scandium oxide (Sc2O3) in P63/mmc, No. 194 / HSE06 / calculated minimum direct energy gap 4.899 eV / VRH shear modulus G 75.00 GPa / E_VRH 197.2 GPa / elastic stiffness c11 296.3 GPa / elastic stiffness c12 181.0 GPa / elastic stiffness c13 102.4 GPa [expt.: Sc2O3 (Ia-3): band gap = 6.3 eV; Sc2O3 (cubic, Ia-3): shear modulus = 90 GPa (293 K), Young's modulus = 200 GPa]
GaB2N2P in Fmm2, No. 42 / HSE06 / calculated minimum direct energy gap 2.324 eV
Ga2STe2 in C2/m, No. 12 / HSE06+D3(BJ) / calculated minimum direct energy gap 1.645 eV
B-Ta2O5 in C2/c, -4.5% uniaxial strain along [100], other dimensions held / GW (G₀W₀@r²SCAN) / calculated minimum direct energy gap 5.181 eV [expt.: unstrained Ta2O5 (Amm2): band gap = 4.0 eV (powder, diffuse reflectance)]
C10H4N4S4 in P21/c, No. 14 / HSE03 / calculated minimum direct energy gap 2.055 eV [expt.: optical gap = 2.61 eV (powder, diffuse reflectance)]
ordered Sc2S0.5Se2.5 in C2/m, No. 12, +2.4% [100] uniaxial strain / HSE06 (remark: doubtful) / calculated minimum direct energy gap 0.578 eV
ScNbF8 (scandium niobium fluoride) in Amm2, No. 38 / PBEsol / calculated minimum direct energy gap 4.200 eV
lithium hydrogen selenide (LiHSe) in Pmc21, No. 26, using the LiHS cell parameters / HSE06@PBE / calculated minimum direct energy gap 3.369 eV
Al4HgP4Te in R3m, No. 160 / HSE06 / calculated minimum direct energy gap 1.235 eV
Mg2YbWO6 (magnesium ytterbium tungsten oxide) in R3, No. 146 / r2SCAN (remark: 4f levels left out) / calculated minimum direct energy gap 3.893 eV
BaSnO3 in Pm-3m, at 12 GPa / HSEsol / calculated minimum direct energy gap 3.684 eV [expt.: BaSnO3 (cubic perovskite, Pm-3m) at ambient pressure: smallest direct gap = 3.57 eV (single crystal, 300 K, STEM-EELS)]
M-carbon (C) in C2/m, No. 12 / GW (G₀W₀@PBEsol) / calculated minimum direct energy gap 5.890 eV [expt.: C (diamond, Fd-3m): smallest direct gap = 7.3 eV (298 K)]
NaNbWO6 (sodium niobium tungsten oxide) in P-421m, No. 113, biaxially strained by -1% in the (001) plane / GW (G₀W₀@HSE06) / calculated minimum direct energy gap 4.371 eV
ordered Ge0.8Sn0.2S0.2Te0.8 in R-3m, No. 166 / HSE06 / calculated minimum direct energy gap 0.220 eV
CaMgSn2O6 in Pmn21, on the lattice of CaMgTi2O6 / HSE06 / calculated minimum direct energy gap 4.961 eV
Cd2Hg3Se5 in I-4m2 / r²SCAN0 / calculated minimum direct energy gap 1.136 eV